Calculated properties

With r2SCAN+rVV10, we obtain for B4 In2 P1 Sb5 [#156] (+1.5% biaxial strain parallel to (0001)) a mean atomic volume of 22.0 Å³ per atom.
Calculations on Al3 Co4 Si1 [#123] (at 10 GPa) with GGA-PBEsol yield a mean atomic volume of 10.6 Å³ per atom.
With DFT-LDA, we obtain for rutile SnO2 [P42/mnm] a mean atomic volume of 12.2 Å³ per atom. In the lab, SnO2 (P42/mnm) shows a volume of 11.92 Å³/atom (diffraction).
With HSE, we obtain for ordered Al2Sn0.5Ge0.5Te [#82] (-2.4% uniaxial strain parallel to [110]) a mean atomic volume of 28.1 Å³ per atom.
Calculations on Co1 H5 La1 [#71] (at 2 GPa) with PET-OMat-S (machine-learned potential) yield a mean atomic volume of 8.6 Å³ per atom.
Calculations on In3 Se4 [#166] (-1.2% uniaxial strain parallel to [1-100]) with r2SCAN+D3(BJ) yield a mean atomic volume of 25.1 Å³ per atom.
Calculations on Cu3Al5 [C2/m] (at 8 GPa) with r²SCAN yield a mean atomic volume of 13.1 Å³ per atom.
Calculations on Ru4 Si6 Y1 [#121] with r²SCAN yield a mean atomic volume of 16.1 Å³ per atom.
Calculations on Hg1 Se1 Sn2 Te2 [#44] with r²SCAN yield a mean atomic volume of 29.5 Å³ per atom.
With GFN1-xTB (tight binding), we obtain for Bi8 Te3 [#166] (at 4 GPa) a mean atomic volume of 30.8 Å³ per atom.
With rSCAN, we obtain for Al2 Ni1 Pt1 [#123] a mean atomic volume of 13.2 Å³ per atom.
Calculations on In2 Pd1 Rh1 [#123] (P4/mmm site ordering, fraction of unlike pairs = 67%) with r²SCAN yield a mean atomic volume of 16.9 Å³ per atom.
With HSE, we obtain for Co3 Cr1 Sc2 [#166] a mean atomic volume of 13.3 Å³ per atom.
With GGA-PBEsol, we obtain for Au1 Cr2 Ni1 [#123] a mean atomic volume of 12.8 Å³ per atom.
With r²SCAN, we obtain for Co1 Mn1 V6 [#65] (+0.75% biaxial strain parallel to (010)) a mean atomic volume of 12.4 Å³ per atom.
With r2SCAN+rVV10, we obtain for Ge2 Mg1 [#136] a mean atomic volume of 25.1 Å³ per atom.
Calculations on Ta2O5 [C2/m] with HSE yield a mean atomic volume of 18.0 Å³ per atom. When Ta2O5 (Pmmm) is measured, the volume is 12.73 Å³/atom (diffraction).
Calculations on Ta7Co6 μ phase (at 6 GPa) with GGA-PBEsol yield a mean atomic volume of 13.5 Å³ per atom.
Calculations on Au1 Cd2 Zn3 [#166] with GGA-PBEsol yield a mean atomic volume of 16.8 Å³ per atom.
Calculations on Co6 Fe2 Ni1 Sc3 [#166] with r²SCAN (remark: doubtful) yield a mean atomic volume of 13.4 Å³ per atom.
With r²SCAN, we obtain for O3 Sn1 Zr1 [#99] a mean atomic volume of 14.5 Å³ per atom.
Calculations on Si7Ge2Sn5 [R3m] (-2.4% biaxial strain in the (10-10) plane) with GGA-PBEsol yield a mean atomic volume of 24.5 Å³ per atom.
With rev-vdW-DF2, we obtain for TaPCl [Cm] (+1% biaxial strain in the (001) plane) a mean atomic volume of 19.1 Å³ per atom.
Calculations on ordered Cd0.25Mg0.75O [#166] with r²SCAN yield a mean atomic volume of 10.2 Å³ per atom.
Calculations on Si [P43212] with GFN1-xTB (tight binding) yield a mean atomic volume of 20.2 Å³ per atom. Experiment gives Si (Fd-3m) a volume of 20.02 Å³/atom (300 K, diffraction).
With r²SCAN, we obtain for P6 Sr1 [#70] (at 1 GPa) a mean atomic volume of 20.4 Å³ per atom.
With TM, we obtain for In1 Mg1 Ni1 Pt1 [#216] (at 8 GPa) a mean atomic volume of 14.7 Å³ per atom.
Calculations on TlCdCrCl6 [P312] with SevenNet-0 (machine-learned potential) yield a mean atomic volume of 29.5 Å³ per atom.
With rev-vdW-DF2, we obtain for N1 S2 [#102] (at 2 GPa) a mean atomic volume of 17.5 Å³ per atom.
With GGA-PBEsol, we obtain for ordered Mg0.25Zn0.5Hg0.25Se [#5] a mean atomic volume of 24.8 Å³ per atom.
With HSE, we obtain for ordered Ba2HgAs0.5P1.5 [#1] (Cm site ordering, fraction of unlike pairs = 44%) a mean atomic volume of 31.0 Å³ per atom.
Calculations on ordered Hg0.4Cd0.6Se0.8Te0.2 [#44] with GGA-PBEsol yield a mean atomic volume of 29.7 Å³ per atom.